formula; symmetry; system; expt.; functional; volume [Å³/atom]
Y-Rh compound Y7Rh3; P63mc, hexagonal; -; -; DFT (r2SCAN); 26
hafnium tantalum nitride (Hf4TaN4); I4/m, tetragonal; -; -; DFT (r2SCAN); 12
Y3Sc2Sb3; P63/mcm; -; -; DFT (r2SCAN); 26
hafnium zirconium nitride (HfZr3N4); P-3m1, trigonal; -; -; DFT (r2SCAN); 12
tetragonal SrTiO3; I4/mcm; -; volume = 11.84 Å³/atom (diffraction); DFT (r2SCAN); 12
B2AsP; I-42d; -; -; DFT (r2SCAN); 13
Li-Ba-Au compound Li2BaAu3; P6/mmm, hexagonal; -; -; r²SCAN+rVV10; 20
niobium hydride (Nb16H); P-4m2, tetragonal; nonmagnetic calculation; -; DFT (r2SCAN); 17
magnesium sulfide (MgS); F-43m, cubic; -; MgS (Fm-3m): volume = 17.61 Å³/atom (diffraction); hybrid DFT (HSE06); 23
PrCuSe2; P21/c; -; volume = 22.32 Å³/atom (diffraction); DFT (r2SCAN); 23
barium strontium tungsten oxide (Ba2SrWO6); R-3, rhombohedral; -; -; hybrid DFT (HSE06); 16
L12 ScPt3; -; -; volume = 15.50 Å³/atom (diffraction); DFT (r2SCAN); 16